Simulation summary

Task: estimate the LDA result for an isolated sheet of BiSbSeTe2 (Pm, #6) (1L) (remark: doubtful: it includes the strain energy of another functional's geometry).
Answer: formation energy -0.1 eV per atom

Task: estimate the PBEsol result for a (010) slab of CoPtGeSi (Pmc21, #26) (film thickness 6.0 Å).
Answer: WF 4.7 eV

In experiments on bulk TiSi (Pnma), the band gap is 0 eV (metallic, no gap).
Task: estimate the WC result for the (010) surface of FeB-type TiSi (Pnma) (9.1 Å film).
Answer: computed bandgap 0.0 eV

Task: estimate the PBE result for a neutral O vacancy in MnO (R-3m) (under +4.5% of biaxial strain in the (0001) plane, 32-atom cell).
Answer: average outward displacement of the defect's nearest neighbors -0.026 Å and maximum host-atom displacement 0.034 Å

Q: What does PBE give for a (100) slab of Li4AgCl5 (I4/mmm, #139) (film thickness 5.6 Å)?
A: The average nearest-neighbor distance is 2.532 Å, the height difference between the highest and lowest nuclei in the film is 3.924 Å and the shortest interatomic distance d_min is 2.432 Å.

Q: What does optB88-vdW give for a neutral copper interstitial defect in Ba2ZrTiO6 (Cm, #8) (30-atom simulation cell, with respect to the elemental phases) (remark: doubtful: it includes the strain energy of another functional's geometry)?
A: The E_form is 5.4 eV.

Q: What does PBEsol give for a (100) slab of Cd3F2Br4 (I4/mmm, #139) (film thickness 7.9 Å)?
A: The E_vac − E_CBM is 4.8 eV.

Task: estimate the PBEsol result for a neutral ruthenium-on-copper antisite defect in RuCuAl4 (I422, #97) (24-atom supercell).
Answer: DOS within ~0.4 eV of E_F 0.492 states/eV per atom

Q: What does PBEsol give for Ba2Sr2BiSb (Imm2, #44)?
A: The Sr–neighbour distance averaged over the 5 closest atoms is 3.600 Å.

Q: What does PBE give for the (11-20) surface of CoNiSi4 (R-3m) (3.8 Å film)?
A: The DOS within ~0.2 eV of E_F is 0.499 states/eV per atom.

Q: What does PBEsol give for a neutral hafnium-on-titanium antisite defect in HfTiC2 (R-3m, #166) (28-atom simulation cell, with respect to the elemental phases) (remark: doubtful: it includes the strain energy of another functional's geometry)?
A: The E_form is -0.3 eV.

Task: estimate the PBE+D3(BJ) result for ReMo3S3Se2Te3 (Cm, #8).
Answer: crystallographic density D_x 7.609 g/cm³, average nearest-neighbor distance 2.497 Å, length of lattice vector a 26.54 Å, length of lattice vector b 3.268 Å, cell length c 5.654 Å and lattice parameter β (conventional cell) 98.62 deg

Task: estimate the PBEsol result for BaSrZrRuO6 (Pmmm, #47).
Answer: computed bandgap 0.0 eV

Q: What does r2SCAN give for Nb substituting for Hf (site 1 of 2) in Hf3ZrO8 (Amm2) (1 in 6)?
A: The length of lattice vector a is 3.584 Å, the length of lattice vector b is 7.166 Å, the cell length c is 10.36 Å, the ⟨d_NN⟩ (dopant site, 4-fold coordination) is 2.005 Å and the relative change in volume per atom is -0.528 %.

Q: What does PBEsol+D3(BJ) give for In2AlSb3 (I-4m2, #119)?
A: The formation energy is 0.0 eV per atom.

Task: estimate the LDA result for a (001) slab of Ti2N (dititanium nitride) (I41/amd, #141) (film thickness 8.7 Å).
Answer: surface energy per unit area 2.3 J/m²

Task: estimate the PBE result for a (100) slab of YSc2InN4 (I-4m2, #119) (film thickness 4.7 Å).
Answer: E_vac − E_CBM 2.7 eV

Task: estimate the PBE+D3(BJ) result for 1T-VTe2 (P-3m1).
Answer: formation energy -0.3 eV per atom

As measured, the (311) surface of Cu (Fm-3m) has a work function of 4.42 eV ((311) face).
Q: What does LDA give for a (311) slab of Cu (copper) (Fm-3m, #225) (film thickness 12.8 Å)?
A: The WF is 4.8 eV.

Task: estimate the LDA result for Ge3Si3N8 (Imm2).
Answer: computed width of the largest electronic gap close to E_F 1.933 eV and computed occupied-unoccupied gap 1.933 eV

Q: What does r2SCAN give for an isolated sheet of Al4Ga2Se3S3 (remark: doubtful)?
A: The hole conductivity effective mass (directional harmonic mean) is 2.801 m_0.

Q: What does PBEsol give for a sheet of FeCl3 (remark: not the ground state; doubtful: it includes the strain energy of another functional's geometry)?
A: The formation energy is -0.7 eV per atom.

Task: estimate the r2SCAN result for W2NbC3 (Cm, #8).
Answer: average volume per atom 11 Å^3/atom

Q: What does PBEsol give for a neutral O interstitial in MoGeSi (I4mm) (27-atom cell)?
A: The maximum host-atom displacement is 0.221 Å.

Task: estimate the PBEsol result for a (100) slab of CoNiAl2 (P21, #4) (film thickness 4.6 Å).
Answer: average nearest-neighbor distance 2.341 Å, height difference between the highest and lowest nuclei in the film 2.981 Å and shortest interatomic distance d_min 2.301 Å

Q: What does PBEsol give for Sr3NbO4 (Pm-3m, #221)?
A: The DOS within ~0.4 eV of E_F is 0.475 states/eV per atom.

Task: estimate the PBEsol result for Zr2AlN MAX phase.
Answer: DOS within ~0.2 eV of E_F 0.383 states/eV per atom

Q: What does PBE give for a (100) slab of TaNbP2 (Imm2, #44) (film thickness 5.0 Å)?
A: The surface energy per unit area is 2.7 J/m².

Task: estimate the PBEsol result for a copper-on-tin substitution in Sn2STe (R-3m, #166) (1-in-14 replacement).
Answer: length of lattice vector a 4.233 Å, cell length c 20.48 Å, ⟨d_NN⟩ (dopant site, 6-fold coordination) 2.736 Å and relative change in volume per atom -1.843 %

Q: What does r2SCAN+rVV10 give for a platinum-on-nickel substitution (9-fold site) in Ni2Al5 (P63/mmc, #194) (1-in-8 replacement)?
A: The DOS within ~0.4 eV of E_F is 0.317 states/eV per atom.

Q: What does r2SCAN give for MoSi7C8 (R3m, #160)?
A: The length of lattice vector a is 3.087 Å and the cell length c is 61.93 Å.

Task: estimate the r2SCAN result for Ta substituting for Ti (site 3 of 3) in Ti3VAl2C2 (P3m1) (1 in 12).
Answer: length of lattice vector a 3.007 Å, cell length c 13.60 Å, ⟨d_NN⟩ (dopant site, 3-fold coordination) 2.136 Å and relative change in volume per atom 0.249 %